Compound & Symmetry & measured & Functional & Remark & Atomic volume [Å3/atom] \\
\hline
GaSe & Cm, #8 & GaSe (P63/mmc): volume 24.13 Å³/atom (diffraction) & PBE+D3(BJ) & - & 24.4 \\
In$_2$BAs$_3$ & P3m1, #156 & - & PBEsol & - & 23.2 \\
tetragonal ZrO$_2$ & - & volume 11.13 Å³/atom (diffraction) & PBEsol & - & 11.1 \\
ordered InSe$_{0.5}$S$_{0.5}$ & P3m1, #156 & - & PET-OMat-S+D3(BJ) (machine-learned potential) & - & 27.7 \\
TiMo3S6Se2 & Cm & - & PET-MAD-S 1.6+D3(BJ) (machine-learned potential) & - & 18.7 \\
ordered MgSn$_{0.5}$Si$_{0.5}$N$_2$ & Pc, #7 & - & PET-MAD-S 1.6 (machine-learned potential) & - & 12.3 \\
ordered Cd$_{0.5}$Zn$_{0.5}$O & Pmmm, #47 & - & MACE-MPA-0 (machine-learned potential) & - & 11.9 \\
SnAgAu$_2$ & P-6m2, #187 & - & PET-OMat-S (machine-learned potential) & - & 22.5 \\
CdRb$_2$ICl$_3$ & Immm, #71 & - & PET-MAD-S 1.6 (machine-learned potential) & - & 36.3 \\
Sr2SnTiO6 & P4/mmm & - & rigid-ion Morse (force field) & - & 12.8 \\
L10 CuNi & - & - & PBEsol & - & 10.8 \\
Zn$_2$SO & P-4m2, #115 & - & BLYP & - & 16.7 \\
ordered Sc$_{0.5}$In$_{0.5}$N & C2/m, #12 & - & SevenNet-l3i5 (machine-learned potential) & - & 12.3 \\
Cu2AlInSe4 & I-4 & - & PET-OMAD-S (machine-learned potential) & - & 22.7 \\
cubic ZrN & - & volume 11.99 Å³/atom (diffraction) & PBE & - & 12.1 \\
ordered Na$_{0.5}$Li$_{0.5}$Cl & P4/mmm, #123 & - & PBE+D3(BJ) & - & 19.1 \\
ordered Cd$_{0.5}$Zn$_{0.5}$S$_{0.5}$Se$_{0.5}$ & P3m1, #156 & - & PBEsol & - & 23.6 \\
Mn$_3$CdTe$_4$ & P-3m1, #164 & - & PBE & not the ground state & 24.7 \\
ordered InP$_{0.25}$Sb$_{0.25}$As$_{0.5}$ & Pmm2, #25 & - & PBEsol & - & 29.0 \\
Al$_2$NiNb & I-4m2, #119 & - & PET-OMat-S (machine-learned potential) & - & 14.8 \\
ZnS & Imm2, #44 & ZnS (4-layer polytype, P63mc): volume 19.81 Å³/atom (diffraction) & PET-OMAD-S+D3(BJ) (machine-learned potential) & - & 18.7 \\
ordered NbS$_{0.75}$SeTe$_{0.25}$ & Cm, #8 & - & r2SCAN+D3(BJ) & - & 21.9 \\
WCaPbBaO$_6$ & I-4, #82 & - & r2SCAN & - & 14.5 \\
GaCuSSe & P3m1, #156 & - & PET-MAD-S 1.6 (machine-learned potential) & - & 20.6 \\
BaCu2B2O6 & I4/mcm & - & MACE-MPA-0 (machine-learned potential) & not the ground state & 14.8 \\
KO3Cl & Pnma & volume 17.35 Å³/atom (296 K, diffraction) & PBE & - & 18.8 \\
K$_2$SbNbO$_6$ & Fm-3m, #225 & - & LDA & - & 12.3 \\
ordered ZnS$_{0.8}$Te$_{0.2}$ & I-4m2, #119 & - & Stillinger-Weber (force field) & - & 21.7 \\
VWHfC$_3$ & P3m1, #156 & - & PET-OMAD-S (machine-learned potential) & - & 10.3 \\
SnTiO$_4$ & Cmmm, #65 & - & LDA & - & 10.9 \\
ordered Cd$_{0.6}$Hg$_{0.4}$Se$_{0.2}$Te$_{0.8}$ & I-4m2, #119 & - & PBE & doubtful: it relaxed to a cell whose proportions differ from the given one's by over 8% & 35.2 \\
C & R-3m & C (Fd-3m): volume 5.67 Å³/atom (diffraction) & rev-vdW-DF2 & - & 9.0 \\